Simulation summary

| formula | space group | case | experimental value | method | remark | result |
|---|---|---|---|---|---|---|
| Ga2PAs | Pmc21 | +3.6% uniaxial strain along [010] | - | GFN1-xTB (tight binding) | - | volume per atom 23.6 Å^3/atom |
| PtNi3GeSi3 | Pm | at 4 gigapascals | - | MACE-MPA-0 (machine-learned potential) | - | volume per atom 13.0 Å^3/atom |
| BiTaSe4 | P-6m2 | +3% biaxial strain in the (0001) plane, other dimensions held | - | rev-vdW-DF2 | - | N(E) within ~0.2 eV of EF 0.819 states/eV per atom |
| rock salt hafnium nitride | - | - | shear modulus = 202 GPa (cubic), Young's modulus = 464 GPa (NaCl type), C11 = 679 GPa (295 K, neutron scattering), C12 = 119 GPa (rock salt) | DFT (PBE) | - | N(E) within ~0.2 eV of EF 0.316 states/eV per atom; average electron speed at the Fermi level 10.53 10⁵ m/s; VRH shear modulus G 157.7 GPa; Hill-averaged Young's modulus 396.4 GPa; C11 592.2 GPa; C12 111.3 GPa |
| rhombohedral KO3I | R3m | - | KO3I (monoclinic): refractive index = 1.828 (single crystal, at 589 nm, middle principal value) | DFT (PBEsol) | - | average high-frequency dielectric constant 3.546; direction-averaged n(0) 1.883; Δn (ne − no) -0.134 |
| zirconium silicate | P2 | - | ZrSiO4 (phase not stated): band gap = 6.5 eV (approximate) | HSEsol | - | theoretical energy gap 6.46 eV |
| Pb2RuZrO6 | I4/m | - | - | DFT (PBEsol) | - | N(E) within ~0.2 eV of EF 0.296 states/eV per atom; spin polarisation near the Fermi level -83.04 %; highest spin magnetic moment among all atomic sites 1.354 μB |
| GeTiO2Te | I4mm | - | - | r2SCAN meta-GGA | - | theoretical lowest direct bandgap 0.763 eV |
| Na2SeO | P-6m2 | at 2.5 GPa | - | PET-MAD-S 1.6 (machine-learned potential) | - | volume per atom 17.5 Å^3/atom |
| Co2PdNiP2 | P-62m | - | - | DFT (PBE) | - | formation energy -0.35 eV atom⁻¹ |
| ordered Hg0.25Zn0.75S0.5Se0.5 | P3m1 | - | - | PBE+D4 | - | formation energy -0.63 eV atom⁻¹ |
| In2AlP3 | P3m1 | - | - | GW (G₀W₀@PBEsol) | - | theoretical energy gap 1.90 eV |
| ordered Ta2.5Nb2.5Ge3 | Cm | +2.4% [010]/[100] shear strain | - | DFT (PBEsol) | - | N(E) within ~0.4 eV of EF 0.399 states/eV per atom; E_strain 4.158 meV/atom; τ 3.360 GPa |
| ordered Sn0.1Ge0.9 | Imm2 | under uniaxial strain of +1.6% in the [001] direction | - | DFT (PBEsol) | - | unit-cell edge length a 4.053 Å; unit-cell parameter b 20.29 Å; unit-cell parameter c 5.854 Å; crystal density 5.330 g/cc; average distance from each atom to its closest neighbor 2.477 Å; shortest Ge–X distance (X in the first shell) 2.460 Å |
| VOS | Pmn21 | fixed TaOS cell | - | DFT (PBEsol) | doubtful | highest spin magnetic moment among all atomic sites 1.078 μB |
| cobalt chloride | - | sheet, uniaxially strained in-plane by +2%, normal to a shortest lattice vector | - | MACE-MPA-0 (machine-learned potential) | - | lowest optical-branch frequency at the BZ center (negative for an imaginary mode) 138.4 1/cm |